DFT results

In the lab, NiSO4 (Cmcm) shows a volume of 10.68 Å³/atom (diffraction). With DFT-r2SCAN, we obtain for NiSO₄ (Cmcm) a volume of 10.6 A^3/atom. Calculations on InCsCl₃ (I4/m) with r²SCAN+rVV10 yield a volume of 31.2 A^3/atom.